B1 scandium monosulfide by r2SCAN+rVV10 => ρ_calc 3.65 g/cm^3, cohesive energy per atom 5.78 eV/atom, total DOS at the Fermi energy 0.503 per eV per atom; vs experiment: density = 3.59 g/cm³ (pycnometry)
Na2Al2GeSb (space group P4mm) by r2SCAN, from the optical spectrum => Drude plasma frequency 4.38 eV
Ni9MnTi6O24 (space group R3) by r2SCANh => ρ_calc 5.34 g/cm^3, formation energy with respect to competing phases 22 meV per atom
tetragonal tin(II) selenide (space group P4₁2₁2, no. 92) by r2SCAN+rVV10 => mean atomic volume 26.7 Å^3/atom; vs experiment: SnSe (Fm-3m): volume = 27.27 Å³/atom (diffraction)
tetragonal ordered Ga₀.₇₅Al₀.₂₅As (space group I4̄2m, no. 121) by r2SCAN+rVV10 => G-modulus 47 GPa, Young's modulus (Y) 116 GPa
Cs4Te3SeS2 (space group P1), wavelength: 10600 by at 10600 nm, r2SCAN carried to HSE06's gap by Miller's rule => maximum phase-matched effective nonlinear coefficient at 10600 nm 31.59 pm/V, phase-matched figure of merit d_eff²/n³ at 10600 nm 102.28 pm²/V², orientationally averaged second-order non-linear coefficient d for a 10600 nm pump 170.29 pm/V, largest nonlinear optical coefficient d at 10600 nm with all waves polarised in the same direction 387.82 pm/V
monoclinic Na₂AlTaO₅ (space group Cc, no. 9) by r2SCAN meta-GGA => bulk modulus B_0 118 GPa
orthorhombic Sc₄TiO₈ (space group Amm2, no. 38) by r2SCAN, of the electrons alone, at long wavelengths => birefringence 0.010, n 2.046
monoclinic titanium(IV) pyrophosphate (space group Pc, no. 7) by HSE06 hybrid DFT => computed lowest direct bandgap 5.38 eV
orthorhombic Zr₅Pt₂Pb (space group Cmcm, no. 63) by r2SCAN meta-GGA => magnetic moment 0.00 μB per atom
triclinic Tl₂Ag₂HgZn₃As₄Se₁₂ (space group P1, no. 1) by r2SCAN meta-GGA => bulk modulus B_0 21 GPa
rhombohedral Zr₈Tc (space group R3̄, no. 148), spin-orbit: if heavy by isotropic Eliashberg theory in r2SCAN => superconducting transition temperature from isotropic Eliashberg theory 11.0 K